[optB86b-vdW] η-Mn3N2 [I4/mmm, No. 139], uniaxial [001] strain of -2.4%: net moment = 0.00 μB per atom
[DFT-LDA] Fe5Ga [Cmmm, No. 65], -1.6% (001) biaxial strain: net moment = 1.81 μB per atom
[GGA-PBEsol] VMo2S5Se [P3m1, No. 156]: net moment = 0.08 μB per atom
[GGA-PBEsol] TiVMoSnS8 [P2/m, No. 10]: net moment = 0.10 μB per atom
[r²SCAN+D3(BJ)] CuSe2O5 [C2/c, No. 15] (remark: not the ground state): net moment = 0.12 μB per atom
[HISS] FeIr7 [Fm-3m], at 10 GPa (remark: not the ground state): net moment = 0.65 μB per atom
[GGA-PBEsol] MgTi2Pt2 [Immm], on the lattice of MgSc2Pt2: net moment = 0.14 μB per atom
[HSE] MnPd5P [P4/mmm, No. 123]: net moment = 0.68 μB per atom [experiment: saturation moment per atom = 0.5714 μB (anti-CeCoIn5-type tetragonal, powder, 2 K, isothermal magnetization)]
[r²SCAN] Na2CrOCl5 [Cm, No. 8]: net moment = 0.11 μB per atom
[GGA-PBEsol] perovskite SrFeO3, uniaxial [001] strain of +4.5%: net moment = 0.69 μB per atom [experiment: unstrained SrFeO3 (Pm-3m): saturation moment per atom = 0.7 μB (in a saturating field, 4 K, pulsed-field magnetization along [111])]
[r²SCAN+rVV10] hexagonal FeGe [P6/mmm], -3.6% uniaxial strain along [1-100], other dimensions held: net moment = 1.04 μB per atom [experiment: unstrained FeGe (B20, P213): saturation moment per atom = 0.5 μB (bulk, field-saturated helimagnet)]
[MGGAC] Sr2CoAuP2 [P-6m2] (remark: doubtful): net moment = 0.28 μB per atom
[HSE12s] Pt7Ni2 [P-31m, No. 162], +2.4% (11-20) biaxial strain: net moment = 0.63 μB per atom
[HSE12] RhAg [Pm-3m]: net moment = 0.61 μB per atom
[WC] MoMn2Pt [P4/mmm, No. 123], fixed CrMn2Pt cell: net moment = 0.39 μB per atom
[GGA-PBEsol] LaEr2In [P4/mmm]: net moment = 1.24 μB per atom
[AM05] TiAlO3 [R-3], +1% biaxial strain in the (0001) plane: net moment = 0.20 μB per atom
[GGA-PBEsol] Cs3CuF6 [P-1, No. 2]: net moment = 0.20 μB per atom
[GGA-PBEsol] Sr3Fe2O5 [Immm], at 4 GPa: net moment = 0.48 μB per atom
[r²SCAN] Ni2CuGa [I-4m2], on the lattice of Ni2CuAl: net moment = 0.00 μB per atom
[r²SCAN+rVV10] 1T-VSe2, uniaxial [0001] strain of +1%: net moment = 0.36 μB per atom
[r²SCAN] CoWF6 [R-3], on the lattice of MnWF6 (remark: doubtful: it relaxed to a cell whose proportions differ from the given one's by over 8%): net moment = 0.12 μB per atom
[HISS] FeRh3Al2 [P4/mmm, No. 123], uniaxial [100] strain of +1.5%: net moment = 0.71 μB per atom
[DFT-LDA] MnFe2Pd3 [P4/mmm, No. 123] (remark: not the ground state): net moment = 1.76 μB per atom
[GGA-PBEsol] CoCuZnAl [Cmm2] (remark: doubtful: it relaxed to a cell whose proportions differ from the given one's by over 8%): net moment = 0.02 μB per atom
[r²SCAN] Zr2VFe3 [R-3m, No. 166], at 4 GPa (remark: doubtful): net moment = 0.63 μB per atom
[HSE] VAu2 [I4/mmm, No. 139] (remark: not the ground state): net moment = 0.91 μB per atom
[WC] TaNbMn [Imma]: net moment = 0.29 μB per atom
[optB88-vdW] VCu3 [Pm-3m, No. 221]: net moment = 0.77 μB per atom
[HSE] CrAg3Se4 [P-43m] (remark: doubtful: the cell isn't fully relaxed): net moment = 0.24 μB per atom
[mBEEF] CrAuSe4 [P2/m, No. 10]: net moment = 0.00 μB per atom
[PBEsol+SOC] EuVNiAs2 [I-4m2, No. 119]: net moment = 1.59 μB per atom